{"formula": "ordered In0.75Ga0.25Se0.75S0.25", "sg": "#156", "case": "neutral Se monovacancy (V_Se) (site 2 of 3), 32-atom simulation cell", "xc": "HSE06", "remark": "doubtful", "theoretical widest gap near the Fermi level [eV]": 0.431}
{"formula": "ordered Ga0.5Al0.5Sb0.25As0.75", "sg": "#5", "xc": "LDA", "theoretical widest gap near the Fermi level [eV]": 0.242, "theoretical gap between filled and empty levels [eV]": 0.242}
{"formula": "Y3SiN4Br", "sg": "#215", "case": "In substitutional on Y (In_Y), 1/12 substitution", "xc": "HSE06@PBE", "theoretical widest gap near the Fermi level [eV]": 2.567, "theoretical gap between filled and empty levels [eV]": 2.567}
{"formula": "ordered Mg0.5Cd0.5F2", "sg": "#123", "case": "neutral Mg on the Cd site (Mg_Cd), 24-atom simulation cell", "xc": "PBE", "theoretical widest gap near the Fermi level [eV]": 3.828, "theoretical gap between filled and empty levels [eV]": 3.828}
{"formula": "iron phosphorus trisulfide (FePS3)", "case": "neutral P monovacancy (V_P) in a sheet, 30-atom simulation cell", "xc": "HSEsol", "theoretical widest gap near the Fermi level [eV]": 1.061, "theoretical gap between filled and empty levels [eV]": 1.061, "net spin moment of the cell [μB]": 3, "largest spin moment on one atom [μB]": 0.583}
{"formula": "ordered Hf0.25Zr0.5Ti0.25O2", "sg": "#6", "case": "neutral Ti on the Zr site (Ti_Zr) (4-fold site), 24-atom simulation cell", "xc": "PBE", "theoretical widest gap near the Fermi level [eV]": 2.617, "theoretical gap between filled and empty levels [eV]": 2.617}
{"formula": "hexagonal Li3P", "sg": "P63/mmc", "case": "under +2% of biaxial strain in the (0001) plane", "xc": "AM05", "theoretical widest gap near the Fermi level [eV]": 0.728, "theoretical gap between filled and empty levels [eV]": 0.728}
{"formula": "ordered Zr0.5Ti0.5O2", "sg": "#26", "case": "neutral Ti monovacancy (V_Ti), 24-atom simulation cell", "experiment": "undoped Zr0.5Ti0.5O2 (alloy, Pbcn): band gap = 3.65 eV (diffuse reflectance at room temperature)", "xc": "PBE0", "remark": "doubtful: the moment doesn't fit the electron count, so bands are partly filled on this k-mesh", "theoretical widest gap near the Fermi level [eV]": 1.704, "theoretical gap between filled and empty levels [eV]": 0.000, "net spin moment of the cell [μB]": 3, "largest spin moment on one atom [μB]": 0.928}
{"formula": "GeBi2Sb2Te7", "sg": "#164", "xc": "rev-vdW-DF2", "theoretical widest gap near the Fermi level [eV]": 0.249, "theoretical gap between filled and empty levels [eV]": 0.249}
{"formula": "LaCeCl6", "sg": "#174", "xc": "PBEsol", "theoretical widest gap near the Fermi level [eV]": 2.674, "theoretical gap between filled and empty levels [eV]": 0.000}
{"formula": "ordered WS1.5Se0.5", "sg": "#12", "xc": "PBE+D3(BJ)", "theoretical widest gap near the Fermi level [eV]": 0.841, "theoretical gap between filled and empty levels [eV]": 0.841}
{"formula": "ScSi2TaO8", "sg": "#119", "case": "In substitutional on Si (In_Si) (site 1 of 2), 1/6 substitution", "xc": "PBEsol", "theoretical widest gap near the Fermi level [eV]": 3.509, "theoretical gap between filled and empty levels [eV]": 0.000}
{"formula": "hexagonal lanthana", "case": "neutral La monovacancy (V_La), 30-atom simulation cell", "experiment": "undoped La2O3 (P-3m1): band gap = 5.4 eV (single crystal, optical absorption edge)", "xc": "PBE", "theoretical widest gap near the Fermi level [eV]": 4.020, "theoretical gap between filled and empty levels [eV]": 0.000}
{"formula": "magnesium germanium phosphide (MgGeP2)", "sg": "#122", "experiment": "MgGeP2 (sphalerite, F-43m): band gap = 2.0 eV", "xc": "HSE06@PBE", "theoretical widest gap near the Fermi level [eV]": 2.111, "theoretical gap between filled and empty levels [eV]": 2.111}
{"formula": "scandia (Sc2O3)", "sg": "#167", "experiment": "Sc2O3 (Ia-3): band gap = 6.0 eV (approximate)", "xc": "r2SCANh", "theoretical widest gap near the Fermi level [eV]": 5.666, "theoretical gap between filled and empty levels [eV]": 5.666}
{"formula": "AgBiS2", "sg": "R-3m", "experiment": "AgBiS2 (cubic distorted rocksalt, Fm-3m): optical gap = 0.9 eV (bulk)", "xc": "PBE", "theoretical widest gap near the Fermi level [eV]": 0.468, "theoretical gap between filled and empty levels [eV]": 0.468}